First-principles data

Formula	Space group	System	Theory	Remark	Calculated electronic band gap [eV]	measured
ordered In0.5Ga0.5S0.5Se0.5	-	two-dimensional crystal	DFT (LDA)	-	1.67	-
CsPbBr3	Cmcm	+2% strain along the [100] axis, no transverse cell relaxation	DFT-r2SCAN	-	3.09	-
Ba2Mg2Sb3	C2/m	-	HSE12s	-	0.66	-
SnWSSe3	Pm	-	optB88-vdW	-	0.00	-
Ta3Co2Mo4	P-3m1	-	DFT-r2SCAN	-	0.00	-
pyrochlore Bi2Sn2O7	Fd-3m	+1% uniaxial strain along [110]	M08-SO	-	6.22	unstrained Bi2Sn2O7 (phase not stated): optical gap 2.79 eV (powder, direct-transition Tauc plot, UV-vis diffuse reflectance)
SnPtS4	P-4m2	+3% uniaxial strain along [001]	DFT-PBEsol	-	1.31	-
PuPt	Cmcm	-	DFT-HSE06	-	0.00	-
Ga2TeSe2	P1	biaxial ε∥ = +1.2%, (001) plane	DFT-HSE06	-	2.01	-
Co2Pt4AuPd	P4mm	-	DFT-HSE06	-	0.00	-
UNi2Al3	P6/mmm	-	DFT-HSE06	not the ground state	0.00	band gap 0 eV (a metal, no gap)
Mo2SSe3	P-1	-	DFT-HSE06	-	0.00	-
Mn3Se4	Fd-3m	-	optB86b-vdW	not the ground state	0.00	-
Cu2MnHfS4	I-42m	biaxial ε∥ = -1%, (010) plane	r2SCAN+rVV10	-	1.61	-
LaInWO6	P312	-	DFT-HSE06	-	4.17	-
ordered Cs0.5K1.5S	I-42d	-	DFT-HSE06	-	3.03	-
ordered Sc2Se1.5Te1.5	R-3m	biaxial ε∥ = +0.75%, (0001) plane	HSE06+D3	-	1.18	-
RhAuCu4	Pmmm	biaxial ε∥ = +3%, (001) plane	DFT (LDA)	-	0.00	-
Kr	Fm-3m	-	MS2	-	8.01	Kr (solid): band gap 11.6 eV (between occupied and unoccupied single-particle bands)
Ti2Sb	Pnma	-	DFT (LDA)	-	0.00	-
Ni7GaAs2	I4/mmm	+2% (001) biaxial strain, out-of-plane dimension fixed	mBEEF	-	0.00	-
BaGe3Te4	Pm	biaxial ε∥ = -0.75%, (100) plane	GLLB-SC	-	0.96	-
Sr2GaTe4	P21/m	-	DFT-HSE06	-	0.00	-
LiBi4Nb3O14	C2/c	-	DSH+SOC	-	4.47	band gap 3.0 eV (UV-visible spectra)